Simulation summary

PET-MAD-S 1.6 (machine-learned potential) gives CaMg2Ga2N4 [Cm] a formation energy per atom of -0.85 eV atom⁻¹.
DFT-LDA gives monoclinic LiPS [P2_1/m] a formation energy per atom of -0.74 eV atom⁻¹.
PET-OMat-S (machine-learned potential) gives trigonal In2HfN3 [P-3m1] a formation energy per atom of -0.33 eV atom⁻¹.
HSE06 hybrid DFT predicts that hexagonal PtZn2Al [P6_3/mmc] has a formation energy per atom of -0.65 eV atom⁻¹.
r²SCAN+SOC gives orthorhombic Ru2N [Pnnm] a formation energy per atom of 0.41 eV atom⁻¹.
GAM gives LiAgIn2S4 [I-4] a formation energy per atom of -0.60 eV atom⁻¹.
LAK gives rhombohedral Ba2BiSbO6 [R-3] (remark: doubtful: it includes the strain energy of another functional's geometry) a formation energy per atom of -2.32 eV atom⁻¹.
r²SCAN+SOC predicts that orthorhombic HfZr2TiN4 [Pmm2] (remark: doubtful: it includes the strain energy of another functional's geometry) has a formation energy per atom of -1.90 eV atom⁻¹.
r2SCAN meta-GGA gives cubic BeZn3Te4 [P-43m] a formation energy per atom of -0.53 eV atom⁻¹.
HSE06 hybrid DFT predicts that Zr2TiNi [P4/mmm] (remark: doubtful: it includes the strain energy of another functional's geometry) has a formation energy per atom of -0.13 eV atom⁻¹.
r2SCAN meta-GGA gives monoclinic Lu4Te3SeS3 [C2] a formation energy per atom of -1.84 eV atom⁻¹.
rev-vdW-DF2 predicts that triclinic SnPb5C4Ge2 [P1] (remark: doubtful: it includes the strain energy of another functional's geometry) has a formation energy per atom of 1.08 eV atom⁻¹.
SevenNet-0 (machine-learned potential) predicts that cubic MgNi2Sb [Fm-3m] has a formation energy per atom of -0.22 eV atom⁻¹.
r2SCAN meta-GGA gives rhombohedral ordered GaP0.8Sb0.2 [R3m] a formation energy per atom of -0.41 eV atom⁻¹.
PET-OMat-S (machine-learned potential) predicts that hexagonal CuTiSn [P6_3mc] has a formation energy per atom of -0.22 eV atom⁻¹.
r²SCAN+rVV10 predicts that orthorhombic TiIr2 [Cmmm] has a formation energy per atom of -0.85 eV atom⁻¹.
PBEsol+D3(BJ) predicts that BaZrSb2O8 [P-3m1] has a formation energy per atom of -2.05 eV atom⁻¹.
DFT-LDA gives BaSr2Cd2O5 [C2/m] a formation energy per atom of -2.50 eV atom⁻¹.
HSE06 hybrid DFT predicts that tetragonal SrGaSi [I4_1md] (remark: doubtful: it includes the strain energy of another functional's geometry) has a formation energy per atom of -0.43 eV atom⁻¹.
PET-OMAD-S (machine-learned potential) predicts that tetragonal Ta2V5 [I4/mmm] has a formation energy per atom of 0.03 eV atom⁻¹.
HSE06 hybrid DFT gives hexagonal V4In3 [P6/mmm] (remark: not the ground state; doubtful) a formation energy per atom of 0.39 eV atom⁻¹.
PET-OMat-S (machine-learned potential) gives orthorhombic Pt5Al3 [Cmmm] a formation energy per atom of -0.91 eV atom⁻¹. As measured, Pt5Al3 (Pbam) has a formation enthalpy of -704 kJ/mol (quoted from the de Boer and Pretorius compilations).
r2SCAN meta-GGA gives orthorhombic Ga2Al2BN5 [Imm2] a formation energy per atom of -0.96 eV atom⁻¹.
mBEEF predicts that HgIn2Te4 [P-42m] has a formation energy per atom of -0.38 eV atom⁻¹.